DFT results

- MoNbW$_{2}$Ge$_{2}$Si$_{6}$ (Pm), +2% biaxial strain in (001), no Poisson relaxation: r2SCAN+rVV10 N(E) within ~0.4 eV of E$_{F}$ 0.224 states/eV per atom
- h-ScN (P6$_{3}$/mmc): DFT-PBEsol Voigt–Reuss–Hill shear modulus 70.82 GPa, Hill-averaged Young's modulus 186.8 GPa, polycrystalline Poisson's ratio ν (Hill average) 0.319
- WTaS$_{3}$Se (P3m1), biaxially strained by +1% in the (0001) plane: PBE+D3(BJ) N(E) within ~0.2 eV of E$_{F}$ 0.410 states/eV per atom, total energy per atom referenced to zero strain 2.945 meV per atom, average in-plane normal stress (+ tensile, − compressive) 2.566 GPa
- InSc$_{4}$N$_{5}$ (R$\bar{3}$m), -0.75% strain applied along the [11$\bar{2}$0] axis: DFT-PBEsol (remark: doubtful) effective mass of electrons 0.35 m_0
- TiZrSi$_{4}$ (Amm2), biaxially strained by -2.4% in the (100) plane: DFT (LDA) N(E) within ~0.2 eV of E$_{F}$ 0.230 states/eV per atom, total energy per atom referenced to zero strain 15.56 meV per atom, average in-plane normal stress (+ tensile, − compressive) -7.135 GPa
- Hf$_{3}$Mg$_{2}$Ba$_{3}$Sb$_{10}$ (Amm2): r2SCAN+rVV10 N(E) within ~0.4 eV of E$_{F}$ 0.511 states/eV per atom
- WAu$_{2}$S$_{4}$ (P$\bar{4}$2m), +3% strain applied along the [110] axis: PBE+D3(BJ) average volume per atom 24 A^3/atom
- ZrNb$_{2}$Sr$_{3}$O$_{9}$ (P$\bar{3}$m1): DFT-PBEsol mass per unit volume 5.675 g/cm^3, nearest-neighbor distance averaged over all atoms 2.182 Å, cell length a 5.739 Å, cell parameter along the c axis 7.014 Å, average of the 6 shortest interatomic distances from the Zr site 2.071 Å
- Zr$_{5}$HfN$_{6}$ (C2/m): DFT-r2SCAN (remark: doubtful: it includes the strain energy of another functional's geometry) formation energy per atom -1.9 eV/atom
- HfSiO4 (Cmmm), +4.5% shear strain between [010] and [100]: DFT-PBEsol nearest-neighbor distance averaged over all atoms 1.849 Å, smallest first-neighbour distance of silicon 1.770 Å, first-shell Si bond distance (max.) 1.877 Å
- PbCl2, sheet: DFT-PBE calculated minimum direct band gap 3.700 eV
- Al5P3As2 (R3m): PET-MAD-S 1.6 (machine-learned potential) average volume per atom 21 A^3/atom
- Al$_{4}$RuOs (C2/m): DFT-PBEsol (remark: without LO-TO splitting) maximum zone-center phonon frequency (no LO-TO splitting) 460 cm-1
- AuAg3 (Cmmm), +3% uniaxial strain along [001]: rSCAN (remark: doubtful) average v$_{F}$ 11.98 10⁵ m/s
- rhombohedral ordered AlIn0.5Ga0.5S3 (No. 146): MACE-MPA-0 (machine-learned potential) lowest optical-branch frequency at the BZ center (negative for an imaginary mode) 87.65 cm-1
- InMo$_{3}$Te$_{3}$ (P6$_{3}$/m), +2% strain applied along the [11$\bar{2}$0] axis: DFT-PBE (remark: without LO-TO splitting) maximum zone-center phonon frequency (no LO-TO splitting) 268 cm-1
- InScO$_{3}$ (P6$_{3}$/mmc), +3% biaxial strain in (10$\bar{1}$0), no Poisson relaxation: DFT-PBEsol nearest-neighbor distance averaged over all atoms 2.116 Å, smallest first-neighbour distance of indium 2.241 Å, first-shell In bond distance (max.) 2.290 Å
- Si$_{5}$GeP$_{8}$ (Pm): DFT-PBE (remark: without LO-TO splitting) maximum zone-center phonon frequency (no LO-TO splitting) 528 cm-1
- Sn$_{3}$N$_{4}$ (I$\bar{4}$3d): MACE-MPA-0 (machine-learned potential) empirically estimated Vickers hardness 5.987 GPa [measured: Sn3N4 (γ, spinel, Fd-3m): Vickers hardness 11 GPa]
- TiW2Ta2 (Cm), -1.2% uniaxial strain along [001]: EAM (force field) average volume per atom 17 A^3/atom
- perovskite SnBaO$_{3}$: revPBE effective mass of electrons 0.13 m_0 [measured: SnBaO3 (cubic perovskite, Pm-3m): electron mass 0.19 m_e (doped, film, 300 K, FTIR free carrier absorption with Hall carrier concentration)]
- InSc$_{5}$N$_{6}$ (P$\bar{3}$m1): DFT-PBE effective mass of electrons 0.34 m_0
- Sc$_{2}$PbTe$_{4}$ (R$\bar{3}$m): DFT-HSE06 calculated minimum direct band gap 1.682 eV
- BiAuLi$_{2}$ (F$\bar{4}$3m): DFT-PBEsol N(E) within ~0.2 eV of E$_{F}$ 0.122 states/eV per atom